Crystal & Symmetry & System & Functional & Remark & Workfunction [eV] & experiment \\
\hline
(100)-oriented In3YMg2 surface & Cmmm & slab thickness = 9.0 Å & PBEsol & - & 3.86 & - \\
(110)-oriented AlCuPt surface & F-43m & slab thickness = 8.2 Å & PBEsol & - & 4.66 & - \\
YAl & Pm-3m & (110) surface, 7.6 Å film & vdW-DF3-opt1 & - & 3.84 & - \\
(010)-oriented Al3NiCoIr surface & Amm2 & slab thickness = 4.1 Å & PBEsol & - & 4.87 & - \\
(11-20)-oriented Ni3CoFe surface & R3m & slab thickness = 7.4 Å & PBEsol & - & 4.45 & - \\
TiZr3S8 & - & S-site P (PS) (next to 1 Ti and 2 Zr) in a sheet, substitution level 1/24 & r2SCAN & - & 6.65 & - \\
(100)-oriented Cu2PtMn surface & I4/mmm & slab thickness = 7.4 Å & PBEsol & - & 4.57 & - \\
PdGeBi & C2/m & (100) surface, 4.4 Å film & r2SCAN & - & 4.06 & - \\
Ti2Rh & I4/mmm & (110) surface, 4.3 Å film & HSE06 & - & 4.14 & - \\
Ir2MnTe6 & - & (010) film, about 8 Å thick (on the ordered crystal's own axes), with Rh for the outermost Ir & BEEF-vdW & - & 4.91 & - \\
Ga2PSb & - & (010)-oriented slab, ~7 Å thick ({11-20} of the parent hexagonal lattice), outermost Ga replaced by Al & MGGAC & - & 4.59 & - \\
Au3AgSn2 & Cmcm & (010) surface, 7.6 Å film & HSE12s & doubtful & 4.09 & - \\
(010)-oriented TiHf2N surface & Immm & slab thickness = 8.1 Å & HSE06 & - & 3.31 & - \\
(100)-oriented NiCoCaGe2 surface & I-4m2 & slab thickness = 7.9 Å & r²SCAN+rVV10 & - & 4.23 & - \\
rhodium(III) oxide(II) & - & (010) facet, slab thickness = 10.3 Å & vdW-DF3-opt2 & - & 5.79 & - \\
(100)-oriented Cr3WV2 surface & Cmmm & slab thickness = 8.3 Å & PBEsol & - & 4.85 & - \\
TaSe2 (tantalum diselenide) & R-3m & freestanding sheet, number of layers: 2 & r²SCAN+D3(BJ) & - & 4.77 & TaSe2 (P63/mmc): work function 5.5 eV (film, 4 layers, in-situ ultraviolet photoemission) \\
(110)-oriented In3AuTi4 surface & P4/mmm & slab thickness = 8.3 Å & PBEsol & - & 4.16 & - \\
MoWGe2 & - & (11-20)-oriented slab, around 10 angstroms thick, outermost germanium swapped out for silicon & HSE06 & - & 4.21 & - \\
SnZr4Se10 & - & neutral vacancy on the Se sublattice (VSe) (site 1 of 5) in a sheet, supercell of 30 atoms & PBEsol & doubtful & 5.08 & - \\
(100)-oriented In3Ag2 surface & C2/m & slab thickness = 13.5 Å & r2SCAN & - & 4.06 & - \\
Hf3Si2 & - & (101) film, about 8 Å thick, with Zr for the outermost Hf & HSE06 & - & 3.65 & - \\
(100)-oriented MnRaSbF surface & P4/nmm & slab thickness = 9.0 Å & HSE03 & not the ground state; doubtful & 2.50 & - \\
(100)-oriented ZnPd6Si surface & I4/mmm & slab thickness = 10.1 Å & r²SCAN+rVV10 & - & 4.96 & - \\
(010)-oriented La6C2N surface & C2/m & slab thickness = 7.3 Å & MVS & - & 2.44 & - \\
Ca2PtP & Amm2 & (010) surface, 8.6 Å film & LDA & doubtful & 2.42 & - \\
Hf3AuCu2Zn3 & P-62m & (10-10) surface, 6.0 Å film & LDA & - & 4.10 & - \\
(110)-oriented Sn2Ag2Au3 surface & C2/m & slab thickness = 7.6 Å & TASK & doubtful: the cells may differ in a second way, such as a distortion that only some of them made, so their differences needn't come from the stated change & 4.17 & - \\
Ge2Te3 & - & Al substituting for Ge (4-fold site) in a sheet, 25% Al & PBEsol & - & 4.95 & - \\
(11-20)-oriented V2Ti2CN3 surface & R-3m & slab thickness = 5.9 Å & HSE06 & - & 3.62 & - \\
(100)-oriented SnZnAu2Sr surface & I-4m2 & slab thickness = 4.4 Å & HSE06 & - & 3.60 & - \\
(100)-oriented Mn2LuGe2 surface & I4/mmm & slab thickness = 5.8 Å & PBEsol & - & 4.25 & - \\